DFT results

- trigonal LaMgNi$_{2}$Ga$_{2}$ in #164, under 9 GPa: r²SCAN cell parameter a 4.099 Å, unit cell dimension c 6.818 Å, volumetric mass density 7.030 g/cm^3, mean nearest-neighbor separation 2.547 Å, shortest Ga–neighbor distance in the first coordination shell 2.407 Å, d$_{max}$ from Ga to its first coordination shell 2.421 Å
- rhombohedral barium bismuthate: r²SCAN cell parameter a 6.196 Å, unit cell dimension c 14.96 Å, volumetric mass density 7.900 g/cm^3, mean nearest-neighbor separation 2.264 Å, shortest O–neighbor distance in the first coordination shell 2.126 Å, d$_{max}$ from O to its first coordination shell 2.297 Å; vs lab value: a = 6.179, c = 15.039 Å (diffraction); BaBiO3 (orthorhombic): density 7.88 g/cm³
- Pd3Sn4 in C2/m: r²SCAN cell parameter a 12.72 Å, lattice parameter b 4.231 Å, unit cell dimension c 5.524 Å, volumetric mass density 9.148 g/cm^3, mean nearest-neighbor separation 2.711 Å, angle between the a and c axes of the conventional cell 104.2 °
- tetragonal MoRu$_{5}$Si$_{4}$ in #123: r²SCAN cell parameter a 2.885 Å, unit cell dimension c 15.36 Å, volumetric mass density 9.273 g/cm^3, mean nearest-neighbor separation 2.501 Å
- orthorhombic Sc$_{2}$AgGa$_{3}$ in #25, under 12 GPa: r²SCAN cell parameter a 3.058 Å, lattice parameter b 4.292 Å, unit cell dimension c 7.395 Å, volumetric mass density 6.963 g/cm^3, mean nearest-neighbor separation 2.586 Å, shortest Ga–neighbor distance in the first coordination shell 2.441 Å
- tetragonal TaNb$_{2}$W$_{3}$ in #123: r²SCAN cell parameter a 3.229 Å, unit cell dimension c 9.670 Å, volumetric mass density 15.12 g/cm^3, mean nearest-neighbor separation 2.793 Å
- orthorhombic bismuth niobate in #36: HSE06 cell parameter a 3.891 Å, lattice parameter b 15.17 Å, unit cell dimension c 5.681 Å, volumetric mass density 7.248 g/cm^3, mean nearest-neighbor separation 1.997 Å; vs lab value: BiNbO4 (phase not stated): density 7.297 g/cm³ (from XRD lattice parameters)
- cubic RuPt$_{3}$ in #221: r²SCAN cell parameter a 3.900 Å, volumetric mass density 19.21 g/cm^3, mean nearest-neighbor separation 2.758 Å